At the r²SCAN level, MgGe(PO4)2 in C2/m shows a cell volume per atom of 10.5 Å³ per atom. At the GGA-PBEsol level, Ba6AuInN2 in Cm, monoclinic shows a cell volume per atom of 32.9 Å³ per atom. At the r2SCAN+rVV10 level, Ge2SeBr2 in Pmn21, orthorhombic shows a cell volume per atom of 27.9 Å³ per atom. According to GGA-PBEsol, RhPd4InSe in P4/mmm, tetragonal has a cell volume per atom of 15.9 Å³ per atom. At the r²SCAN level, KBa4Nb3S12 in P63 shows a cell volume per atom of 32.6 Å³ per atom. At the r2SCAN+rVV10 level, cesium hexafluoroniobate (CsNbF6) in R-3, rhombohedral shows a cell volume per atom of 17.1 Å³ per atom. As measured, it has a volume of 18.22 Å³/atom (diffraction). At the r²SCAN level, LiLuMgN2 in P3m1 shows a cell volume per atom of 11.4 Å³ per atom. According to GGA-PBE, TaNbS6 in Pm, monoclinic has a cell volume per atom of 20.0 Å³ per atom.